DFT results

GaAl2BAs4 [Cm] by DFT-PBEsol => volumetric mass density 4.423 g/cm3, average nearest-neighbor distance ⟨d_NN⟩ 2.274 Å, a 14.27 Å, cell length b 3.832 Å, lattice constant c 6.693 Å, interaxial angle β in the conventional cell 117.0 °
cubic SrZrO3 [Pm-3m] by DFT-PBE => volumetric mass density 5.176 g/cm3, a 4.175 Å; vs experiment: density = 5.48 g/cm³ (cubic, theoretical (X-ray) density), a = 4.154 Å (cubic perovskite, high-temperature phase, stable above 1360 K)
tetragonal ZrO2 by DFT-PBEsol => volumetric mass density 6.145 g/cm3, average nearest-neighbor distance ⟨d_NN⟩ 2.077 Å, a 3.587 Å, lattice constant c 5.176 Å, average Zr-site bond length (4 nearest neighbors) 2.077 Å; vs experiment: density = 6.04 g/cm³ (tetragonal, ceramic), a = 5.11 Å (tetragonal, face-centred fluorite-type cell)
HfZr3Si4O4 [I4mm] by DFT-r2SCAN => volumetric mass density 6.622 g/cm3, average nearest-neighbor distance ⟨d_NN⟩ 2.236 Å, a 4.659 Å, lattice constant c 14.52 Å, mean radius of the first coordination shell around the oxygen site 2.493 Å
GaAl3O6 [R-3] by DFT-PBE => volumetric mass density 4.533 g/cm3, average nearest-neighbor distance ⟨d_NN⟩ 1.881 Å, a 4.863 Å, lattice constant c 26.47 Å, average Ga-site bond length (6 nearest neighbors) 2.008 Å
Ag3Ni3In2Sb2 [Pmm2] by DFT-PBEsol => volumetric mass density 8.620 g/cm3, average nearest-neighbor distance ⟨d_NN⟩ 2.591 Å, a 4.152 Å, cell length b 5.469 Å, lattice constant c 8.253 Å, average Ag-site bond length (11 nearest neighbors) 2.955 Å
In4SSeTe4 [C2/m] by PBE+D3(BJ) => volumetric mass density 6.461 g/cm3, average nearest-neighbor distance ⟨d_NN⟩ 2.879 Å, a 18.72 Å, cell length b 4.155 Å, lattice constant c 7.199 Å, interaxial angle β in the conventional cell 97.36 °
InSbTe3 [Amm2] by DFT (LDA) => volumetric mass density 6.512 g/cm3, average nearest-neighbor distance ⟨d_NN⟩ 2.837 Å, a 7.672 Å, cell length b 11.35 Å, lattice constant c 7.255 Å, average In-site bond length (6 nearest neighbors) 3.079 Å
YPtBi [F-43m] by DFT-PBE => volumetric mass density 10.67 g/cm3, average nearest-neighbor distance ⟨d_NN⟩ 2.920 Å, a 6.745 Å, average Y-site bond length (4 nearest neighbors) 2.920 Å; vs experiment: a = 6.65 Å (half-Heusler, powder X-ray diffraction)
HgMg3S2Se2 [P3m1] by DFT-PBEsol => volumetric mass density 4.109 g/cm3, average nearest-neighbor distance ⟨d_NN⟩ 2.498 Å, a 4.147 Å, lattice constant c 13.45 Å, average Mg-site bond length (4 nearest neighbors) 2.521 Å
zinc-blende SnGe by DFT-PBE => volumetric mass density 5.290 g/cm3, average nearest-neighbor distance ⟨d_NN⟩ 2.692 Å, a 6.216 Å, average Sn-site bond length (4 nearest neighbors) 2.692 Å
MgHgZnTe3 [Pm] by DFT-PBEsol => volumetric mass density 5.853 g/cm3, average nearest-neighbor distance ⟨d_NN⟩ 2.709 Å
Al2TeSe [R3m] by PBE+D3(BJ) => volumetric mass density 3.951 g/cm3, average nearest-neighbor distance ⟨d_NN⟩ 2.548 Å, a 3.900 Å, lattice constant c 24.93 Å, average Al-site bond length (4 nearest neighbors) 2.564 Å
FeCoPd2B4 [Pm] by DFT (LDA) => volumetric mass density 8.884 g/cm3, average nearest-neighbor distance ⟨d_NN⟩ 1.960 Å, a 3.950 Å, cell length b 3.032 Å, lattice constant c 5.789 Å, interaxial angle β in the conventional cell 90.18 °
La2Rh2Li [P4/mbm] by DFT-r2SCAN => volumetric mass density 7.061 g/cm3, average nearest-neighbor distance ⟨d_NN⟩ 2.914 Å, a 7.771 Å, lattice constant c 3.821 Å, average Li-site bond length (4 nearest neighbors) 3.003 Å
Cd3ZnS3Se [P3m1] by DFT-PBEsol => volumetric mass density 4.990 g/cm3, average nearest-neighbor distance ⟨d_NN⟩ 2.478 Å, a 4.064 Å, lattice constant c 13.44 Å, average Zn-site bond length (4 nearest neighbors) 2.432 Å